HfO5SiSr (C2/c, #15) | r2SCAN+rVV10 | bulk modulus 126 GPa
Al25Co21Cu6Ge2 (R-3m, #166) | r²SCAN | bulk modulus 164 GPa
Al3GaO6 (Ia-3, #206) | r²SCAN | bulk modulus 233 GPa
CaV2O6 (I4/mmm) | r2SCAN+rVV10 | bulk modulus 61 GPa; vs lab value: CaV2O6 (C2/m): bulk modulus = 49.1 GPa (powder, high-pressure synchrotron X-ray diffraction)